At the GGA-PBEsol level, beta-brass (ZnCu) shows a cell volume per atom of 12 Å3/atom. As measured, it has a volume of 12.77 Å³/atom (diffraction).
At the SevenNet-0 (machine-learned potential) level, Fe6PtNi in P4/mmm (-1.5% uniaxial strain along [100]) shows a cell volume per atom of 12 Å3/atom.
At the GGA-PBE level, Hf3SiNb2N6 in P-3m1 (+1.5% [11-20] uniaxial strain) shows a computed energy gap of 0.0 eV.
At the r²SCAN level, AuTe2I in Pmma (+1.5% uniaxial strain along [001], other dimensions held) shows an E(ε) − E(0) of 1.159 meV atom⁻¹ and a uniaxial stress (+ tensile, − compressive) of 0.790 GPa.
At the GGA-PBEsol level, ordered Hf0.6Ti0.4N in R-3m shows a cell volume per atom of 11 Å3/atom.
According to GGA-PBE, NbTiCrN3 in P3m1 has a spin polarisation in the vicinity of the Fermi level of -7.11 % and a largest local spin magnetic moment μ_spin of 2.360 μB.
At the r²SCAN level, MoSi2-type CuHf2 ((001) in-plane biaxial strain of -0.8%) shows a computed energy gap of 0.0 eV.
At the MACE-MPA-0 (machine-learned potential) level, LaPt3B in P6/mmm (-1.6% biaxial strain in the (0001) plane) shows an E(ε) − E(0) of 8.956 meV atom⁻¹ and an average in-plane stress (tensile positive) of -5.421 GPa.
At the GGA-PBEsol level, low-temperature 2H-MnBaO3 shows a ΔH_f of -2.3 eV atom⁻¹.
At the PET-OMAD-S (machine-learned potential) level, gamma-AlLiO2 ((001) in-plane biaxial strain of +0.5%) shows an E(ε) − E(0) of 0.251 meV atom⁻¹ and an average in-plane stress (tensile positive) of 0.766 GPa.
At the PET-OMat-S (machine-learned potential) level, rutile MnF2 in P42/mnm (remark: without LO-TO splitting) shows a highest phonon wavenumber at q = 0 (without LO–TO splitting) of 450 cm-1. Experiment gives it a highest zone-centre phonon of 480.5 cm⁻¹ (rutile, antiferromagnetic, 5 K, Raman scattering).
At the GGA-PBEsol level, PdPtFe3 in P4mm (using the Fe3PtNi cell parameters) shows a mean nearest-neighbor separation of 2.511 Å and an average distance from the Pd site to its 12 nearest neighbors of 2.601 Å.
According to LDA, KCuTiN2 in P-4m2 (+0.5% biaxial strain in the (001) plane) has a cell volume per atom of 15 Å3/atom.
At the PET-MAD-S 1.6 (machine-learned potential) level, ZnHgSeTe in R3m (remark: without LO-TO splitting) shows a highest phonon wavenumber at q = 0 (without LO–TO splitting) of 175 cm-1.
At the GGA-PBEsol level, Co2PGe in P-6m2 shows a cell volume per atom of 12 Å3/atom.
At the GFN1-xTB (tight binding) level, SnTi3O8 in C2/m ((001) in-plane biaxial strain of +2.4%) shows a cell volume per atom of 9 Å3/atom.